| Formula | Space group | Case | Functional | Remark | Maximum zone-center phonon frequency (no LO-TO splitting) [1/cm] | experiment |
|---|---|---|---|---|---|---|
| In₂Au₄PBi | I4/mmm | - | DFT-PBEsol | without LO-TO splitting | 247 | - |
| Al₄PAs₂Sb | R3m | - | DFT-r2SCAN | without LO-TO splitting | 433 | - |
| Bi₂LaNaO₆ | R3 | - | DFT-PBEsol | without LO-TO splitting | 500 | - |
| CsZnInF6 | P312 | - | DFT-r2SCAN | without LO-TO splitting | 481 | - |
| BiHgRb₂ | Cmcm | - | DFT-HSE06 | without LO-TO splitting | 98 | - |
| BaPdCdGa | R3m | +2% uniaxial strain along [0001], other dimensions held | DFT-HSE06 | without LO-TO splitting | 158 | - |
| CO₂ | Pna2₁ | - | DFT-PBEsol | without LO-TO splitting | 1236 | CO2 (alpha-CO2 (cubic), Pa-3): highest zone-centre phonon 2344 cm⁻¹ (film, 65 K, infrared transmission spectroscopy) |
| hexagonal BN | - | - | rVV10 | doubtful: differences from other cells or methods may come from unequal k-meshes, smearings or other settings; without LO-TO splitting | 1325 | highest zone-centre phonon 1370 cm⁻¹ (hexagonal, Lorentz oscillator parameters from literature infrared data) |
| SnPbSSe | R3̄m | -2% biaxial strain in the (0001) plane | PET-MAD-S 1.6 (machine-learned potential) | without LO-TO splitting | 226 | - |
| GaAl₃PBi₃ | Cm | - | PET-OMat-S (machine-learned potential) | without LO-TO splitting | 385 | - |
| Al₄TaSc | F4̄3m | - | DFT-HSE06 | without LO-TO splitting | 528 | - |
| Sn₂ScLiO₆ | R3 | +2.4% uniaxial strain along [0001], other dimensions held | PET-OMat-S (machine-learned potential) | without LO-TO splitting | 624 | - |
| CuIrBa₂ | R3m | at 0.5 GPa | DFT-PBEsol | without LO-TO splitting | 200 | - |
| Na₂GeN₂ | I4/mmm | +1.5% biaxial strain in the (100) plane, other dimensions held | DFT-HSE06 | without LO-TO splitting | 980 | - |
| BeZnGe2As4 | I-4 | +1% uniaxial strain along [110] | DFT-PBEsol | without LO-TO splitting | 511 | - |
| Zn₅CdS₄Se₂ | P3m1 | +2.25% shear strain between [11-20] and [1-100] | PET-MAD-S 1.6 (machine-learned potential) | without LO-TO splitting | 334 | - |
| AuAg₂Zr | I4/mmm | - | EAM (force field) | doubtful: it relaxed to a cell whose proportions differ from the given one's by over 8%; without LO-TO splitting | 186 | - |
| zinc-blende GaSb | F4̄3m | at 4.5 GPa | vdW-DF3-opt2 | without LO-TO splitting | 238 | GaSb (F-43m): highest zone-centre phonon 226 cm⁻¹ (by Raman scattering, on a bulk sample) |
| NiCuO₂ | C2/m | +1% biaxial strain in the (001) plane | DFT-PBEsol | without LO-TO splitting | 435 | - |
| AlB2-type CrB2 | P6/mmm | - | DFT-r2SCAN | without LO-TO splitting | 884 | - |
| Zn₃BeTe₄ | R3m | - | DFT-r2SCAN | without LO-TO splitting | 463 | - |
| Al₂CaO₄ | P2₁/m | - | DFT-HSE06 | without LO-TO splitting | 751 | - |
| Mg2SiSe4 | I-42m | - | DFT-HSE06 | without LO-TO splitting | 443 | - |
| Rb2Li2SeTe | P4mm | on the lattice of K2Li2SeTe | DFT-PBEsol | without LO-TO splitting | 363 | - |